Computed values

Li2TaNbO6 in R3 was studied in DFT-PBEsol, where its calculated band gap equals 3.90 eV.

Within DFT (LDA), CaV2O6 (calcium metavanadate) in C2/m (P = 6 GPa) is found to have a hole mass (harmonic mean over directions) of 1.757 m_e.

Within DFT-r2SCAN, S4 Sn1 V1 in Cmmm (P = 3 GPa) is found to have a density of states within about 0.2 eV of the Fermi level of 0.251 states/eV per atom, a spin polarisation near the Fermi level of 68.29 % and a largest spin moment on one atom of 1.285 μB.

SnGe4STe4 in R3m was studied in DFT (LDA) (remark: doubtful: it includes the strain energy of another functional's geometry), where its energy of formation equals -0.19 eV per atom.

In experiments on TiO2 (rutile, P42/mnm) at ambient pressure, the smallest direct gap is 3.2 eV. Within GW (G0W0 from PBE), rutile titanium dioxide in P42/mnm (P = 12 GPa) is found to have a calculated smallest direct gap of 3.271 eV.

Within DFT-PBEsol, Cd1 Sc1 in Pm-3m (at the lattice parameters of ScRu) is found to have a mean distance to the nearest neighbour of 2.744 Å and a mean distance from the Cd site to its 8 nearest neighbours of 2.744 Å.

Within CHGNet 0.3.0 (machine-learned potential), Pd4S5F3 in Imm2 (at 6 GPa) is found to have a volume of 16.1 Å³ per atom.

Within DFT-PBE, C7 Si6 Sn1 in R3m (P = 2 GPa) is found to have a hole mass (harmonic mean over directions) of 0.622 m_e.

Al8P7As in R3 was studied in DFT-PBEsol, where its energy of formation equals -0.42 eV per atom.

Fe1 Se1 Te1 in Pmn21 (uniaxially strained by +0.75% along [010]) was studied in B3LYP, where its calculated smallest direct gap equals 1.878 eV.

Co1 Ge2 Pt3 Si2 in Pm was studied in MACE-MPA-0 (machine-learned potential), where its shear modulus (Hill average) equals 63.82 GPa and its Young's modulus (Hill average) equals 170.5 GPa.

SiGe3O8 in Immm (-3% biaxial strain in the (001) plane, other dimensions held) was studied in DFT (LDA), where its hole mass (harmonic mean over directions) equals 1.212 m_e, its energy relative to the unstrained cell equals 46.01 meV/atom and its mean in-plane stress, positive in tension equals -29.12 GPa.

Within MACE-MPA-0 (machine-learned potential), Cs1 O6 Te2 in R-3m (remark: doubtful) is found to have an elastic constant C44 of 47.82 GPa, a Poisson's ratio (Hill average) of 0.313, a longitudinal speed of sound in a polycrystal of 5.566 km/s, a transverse speed of sound in a polycrystal of 2.906 km/s and an elastic Debye temperature of 381.2 K.

Within DFT-PBE, Y2O2Se (yttrium oxyselenide) in P-3m1 (remark: without LO-TO splitting) is found to have a top optical phonon of 445 cm⁻¹.

In the lab, SiC (51-layer polytype, R3m) shows a volume of 10.34 Å³/atom (diffraction). SiC (silicon carbide) in Ama2 was studied in DFT-PBEsol, where its volume equals 11.1 Å³ per atom.

Ga1 In1 N4 Y2 in P4/mmm was studied in PET-MAD-S 1.6 (machine-learned potential), where its volume equals 13.2 Å³ per atom.

Within optB88-vdW, Tl2BrCl in P4/mmm is found to have a volume of 30.1 Å³ per atom.

Within DFT-PBEsol, Li2 O3 Sb2 Te3 in R3 (uniaxially strained by -1% along [0001]) is found to have a density of states within about 0.2 eV of the Fermi level of 0.096 states/eV per atom, an energy relative to the unstrained cell of 0.475 meV/atom and a uniaxial stress, positive in tension of -0.654 GPa.

Ge3 Si1 Sn4 in P3m1 was studied in SevenNet-l3i5 (machine-learned potential), where its energy of formation equals 0.05 eV per atom.

Within BLYP+D3, Al1 Ga3 N4 in P3m1 (-0.5% biaxial strain parallel to (10-10)) (remark: doubtful: it includes the strain energy of another functional's geometry) is found to have an energy relative to the unstrained cell of 4.337 meV/atom.

Experimentally, CuInTe2 (I-42d) has a volume of 29.33 Å³/atom (diffraction). chalcopyrite copper indium telluride was studied in PBE+D4, where its volume equals 30.5 Å³ per atom.

SrGa2 (strontium digallide) in P6/mmm (uniaxially strained by -0.8% along [1-100]) was studied in DFT-PBEsol, where its volume equals 25.2 Å³ per atom.

Within DFT-PBE, Sr2HfZrO6 in P4/mmm is found to have a shear modulus (Hill average) of 92.97 GPa, a Young's modulus (Hill average) of 232.7 GPa, an elastic constant C11 of 321.8 GPa, an elastic constant C12 of 72.94 GPa and an elastic constant C13 of 72.97 GPa.

TaNbSb2 in P1 (Cm order) was studied in DFT-PBEsol, where its energy relative to the Pc order equals 0.247 meV/atom.

Al4 As1 P3 in P-4m2 (+2.25% biaxial strain parallel to (001)) was studied in mBJ, where its hole mass (harmonic mean over directions) equals 0.393 m_e.

Ba2 O6 Se1 Sr1 in R-3 (at the lattice parameters of Ba2SrTeO6) was studied in DFT-PBEsol, where its lowest optical phonon at the zone centre (negative if imaginary) equals 49.01 cm⁻¹, its mean electronic relative permittivity equals 4.170, its long-wavelength refractive index (mean over directions) equals 2.042 and its birefringence (extraordinary less ordinary index) equals 0.001.

Pd2Si (palladium silicide) in P-62m (uniaxially strained by -2.4% along [1-100]) was studied in PET-MAD-S 1.6 (machine-learned potential), where its energy relative to the unstrained cell equals 2.463 meV/atom and its uniaxial stress, positive in tension equals -2.283 GPa.

Cu2 Ni1 Sn1 in Pm (uniaxially strained by -0.5% along [100]) was studied in DFT-PBE, where its density of states within about 0.2 eV of the Fermi level equals 0.489 states/eV per atom.

Within DFT-PBEsol, a nanosheet of Hf1 Mo1 S4 (in-plane εxx = εyy = +2.25%) is found to have an energy relative to the unstrained cell of 12.85 meV/atom and a mean in-plane stress, positive in tension of 2.893 N/m.

A nanosheet of Mo1 Se1 Te1 (uniaxial ε = +3% along the shortest lattice translation) was studied in DFT-PBEsol, where its lowest optical phonon at the zone centre (negative if imaginary) equals 136.3 cm⁻¹.

HgSe in P3221 was studied in r2SCAN+rVV10, where its lowest optical phonon at the zone centre (negative if imaginary) equals 30.45 cm⁻¹.

When Cu2Sb (P4/nmm) is measured, the volume is 16.28 Å³/atom (diffraction). Within SevenNet-0 (machine-learned potential), Cu2Sb in P4/nmm is found to have a volume of 16.5 Å³ per atom.